compound  symmetry  theory  remark  result  observed
L10 FePt  -  rev-vdW-DF2  in its own antiferromagnetic order  magnetic moment 0.00 μB per atom  net moment = 1.7 μB/atom
Cu2 Se4 Sn1 Zn1  I-42m  vdW-DF3-opt2  without LO-TO splitting  highest zone-center phonon 218 cm⁻¹  Cu2 Se4 Sn1 Zn1 (I-4): highest zone-centre phonon = 236 cm⁻¹ (powder, Raman)
CdCl2-type CoCl2  R-3m  revPBE+D3  D3 may have made this false  static dielectric constant 8.4  -
Ge1 Na2 S4 Sr1  R3c  PBEsol  -  calculated band gap 2.59 eV  band gap = 3.8 eV (powder, optical absorption edge)